- paraguanajuatite (Bi2Se3), nanosheet, 1L: PBE+D3(BJ) energy of cleavage 0.4 J/m²
- CuGaS2 [Pmn21]: PET-MAD-S 1.6 (machine-learned potential) G_VRH 29.10 GPa, E_Hill 77.24 GPa, Poisson's ratio (Voigt–Reuss–Hill average) 0.327, longitudinal sound velocity v_l (polycrystalline) 5.104 km s⁻¹, polycrystalline shear wave velocity 2.587 km s⁻¹, Debye temperature derived from elastic moduli 324.4 K; vs experiment: CuGaS2 (I-42d): Debye temperature = 356 K (single crystal)
- Ti3Zn2O8 [R-3m], (0001) slab, film thickness 9.4 Å: DFT-PBEsol avg. NN distance r_NN 1.926 angstrom, slab thickness between the outermost nuclei 7.208 angstrom, minimum interatomic distance 1.882 angstrom
- AlLaGe [I41md]: DFT-r2SCAN (remark: doubtful: it includes the strain energy of another functional's geometry) formation energy from the elements -0.8 eV atom⁻¹
- ordered Sc0.5In0.5N [P4/mmm], (110) slab, film thickness 4.5 Å: DFT-PBEsol avg. NN distance r_NN 2.179 angstrom, slab thickness between the outermost nuclei 2.375 angstrom, minimum interatomic distance 2.086 angstrom
- ordered In0.5Ga0.25Al0.25Sb [R3m], (11-20) slab, film thickness 9.1 Å: DFT-PBE avg. NN distance r_NN 2.748 angstrom, slab thickness between the outermost nuclei 7.772 angstrom, minimum interatomic distance 2.675 angstrom
- ordered MoSe0.25S1.75 [Cm], neutral selenium-on-sulfur antisite defect (site 2 of 7), 24 atoms per supercell, pure elements as reference: PBE+D3(BJ) formation energy 0.5 eV
- SnGeSi [P-3m1]: DFT-PBEsol average DOS within approximately ±0.4 eV of the Fermi level 0.093 states/eV per atom
- Ti2ZrN3 [Immm], (001) slab, film thickness 9.3 Å: DFT-PBE avg. NN distance r_NN 2.104 angstrom, slab thickness between the outermost nuclei 7.727 angstrom, minimum interatomic distance 2.033 angstrom
- ordered Sb2Se0.5Te2.5 [C2/m], (010) slab, film thickness 8.5 Å: DFT-PBEsol electron affinity χ 4.2 eV
- CdS [P63/mmc], (10-10) slab, film thickness 9.9 Å: DFT-PBEsol avg. NN distance r_NN 2.668 angstrom, slab thickness between the outermost nuclei 8.768 angstrom, minimum interatomic distance 2.653 angstrom
- HfVSe4 [P2/m], sheet, 2 layers: DFT (LDA) average DOS within approximately ±0.2 eV of the Fermi level 0.567 states/eV per atom, degree of spin polarisation around E_F 53.86 %, highest spin magnetic moment among all atomic sites 0.908 μB
- ordered W0.25Mo0.75STe [P3m1], phosphorus substitutional on sulfur (site 3 of 4), site fraction 1/16: DFT (LDA) (remark: doubtful: it includes the strain energy of another functional's geometry) substitution energy 1.6 eV
- MgHg2S2Se [I-4m2], (100) slab, film thickness 4.2 Å: PET-MAD-S 1.6 (machine-learned potential) specific surface energy 0.3 J/m²
- cubic NbKO3: DFT-PBE relative permittivity ε_r (electronic contribution, averaged over directions) 6.498, orientationally averaged refractive index in the long-wavelength limit 2.549, extraordinary minus ordinary refractive index 0.000; vs experiment: electronic permittivity = 4.69; NbKO3 (Amm2): refractive index = 2.33 (at 633 nm); NbKO3 (orthorhombic, Amm2): size of the birefringence = 0.1323 (single crystal, at 1064 nm)
- Mn2AsPO8 [Amm2]: MACE-MPA-0 (machine-learned potential) (remark: doubtful: the cell and its end members may not have kept one structure) ΔE_mix vs. Cmcm MnPO4 and Cmcm MnAsO4 1.385 meV atom⁻¹